{"compound": "RuRhO4 (ruthenium rhodium oxide)", "space_group": "P21/c, #14", "method": "GGA-PBE", "volume [Å³/atom]": 10.6}
{"compound": "wurtzite mercury(II) sulfide", "method": "r²SCAN", "volume [Å³/atom]": 26.2, "experiment": "HgS (F-43m): volume = 25.05 Å³/atom (diffraction)"}